In the lab, ScNi2 (Fd-3m) shows a volume of 13.84 Å³/atom (diffraction). ScNi2 (space group Fd-3m) was studied in r2SCAN+rVV10, where its volume equals 13.2 Å³/atom.
Within DFT (LDA), PtNi (space group R-3m, rhombohedral) (-0.5% biaxial strain in the (11-20) plane) is found to have a volume of 12.6 Å³/atom.
CaIn3Pd4 (space group Im-3m, cubic) was studied in DFT (LDA), where its volume equals 17.3 Å³/atom.
Within DFT-r2SCAN, LaYPt2B2N2 (space group P4mm, tetragonal) is found to have a volume of 13.8 Å³/atom.
Cd2Zr2Zn (space group I4/mmm) was studied in N12, where its volume equals 19.7 Å³/atom.
Rb2CsNbO4 (space group I-42m, tetragonal) was studied in sX-LDA, where its volume equals 23.3 Å³/atom.
Sr2AgAuO4 (space group C2/m, monoclinic) (+0.5% biaxial strain in the (100) plane) was studied in PET-OMat-S (machine-learned potential), where its volume equals 16.3 Å³/atom.
As measured, AlSb (F-43m) has a volume of 28.86 Å³/atom (diffraction). Within LC-ωPBE, AlSb (space group P42/mnm) is found to have a volume of 29.5 Å³/atom.
Within rev-vdW-DF2, Li3AsSe3S (space group Cm, monoclinic) is found to have a volume of 23.2 Å³/atom.
Within r2SCAN+D3(BJ), CdPSe3 (space group R-3, rhombohedral) is found to have a volume of 24.7 Å³/atom.
ZrAgCu4 (space group F-43m, cubic) was studied in OFR2, where its volume equals 13.7 Å³/atom.
Within DFT-PBEsol, Sc3Cu2Zn (space group P4/mmm) is found to have a volume of 17.0 Å³/atom.